| Compound | Symmetry | Case | Method | Remark | Result | measured |
|---|---|---|---|---|---|---|
| AsIn2P | R3m | - | PET-OMat-S (machine-learned potential) | - | shear modulus (VRH average) 28.48 GPa; Hill Young's modulus EH 72.39 GPa; elastic modulus C11 96.47 GPa; elastic modulus C12 34.16 GPa; elastic modulus C13 27.47 GPa; elastic modulus C33 103.4 GPa | - |
| clinoenstatite (MgSiO3) | P21/c | +0.8% biaxial strain in the (010) plane | mBJ | - | effective mass of electrons 0.49 m_e | - |
| LaGaSc2O6 | R3 | on the lattice of LaGaAl2O6 | PBE | - | average nearest-neighbour interatomic distance 1.976 angstrom; Sc-site bond length averaged over the 6 nearest neighbours 2.056 angstrom | - |
| LiCl (lithium chloride) | P63mc | - | MACE-MPA-0 (machine-learned potential) | - | atomic volume 21.5 Å³/atom | LiCl (Fm-3m): volume 17.00 Å³/atom (diffraction) |
| TaZn2 | Fd-3m | - | PBE | - | electronic density of states near the Fermi level (within about 0.2 eV) 0.408 states/eV per atom | - |
| Ba2F3Hf2N3 | P-4m2 | - | PBE | - | computed lowest direct bandgap 2.186 eV | - |
| InN (indium mononitride) | P-6m2 | - | GFN1-xTB (tight binding) | - | atomic volume 15.2 Å³/atom | InN (P63mc): volume 15.39 Å³/atom (diffraction) |
| 1T-HfS2 | P-3m1 | -3% biaxial strain in the (0001) plane, other dimensions held | PET-MAD-S 1.6+D3(BJ) (machine-learned potential) | - | lowest ω_opt(Γ) (< 0 if imaginary) 173.5 cm^-1 | - |
| Si6TaW2 | C2/m | - | PET-OMat-S (machine-learned potential) | - | atomic volume 14.0 Å³/atom | - |
| CTiW | P3m1 | (10-10) in-plane biaxial strain of +2% | PBE | doubtful | electronic density of states near the Fermi level (within about 0.2 eV) 0.296 states/eV per atom | - |
| alpha-quartz-type carbon dioxide | - | at a pressure of 2.5 GPa | PBE | - | computed lowest direct bandgap 6.338 eV | - |
| MgMnSSe | Pmm2 | - | PBE | not the ground state | magnetization M 1.25 μ_B/atom | - |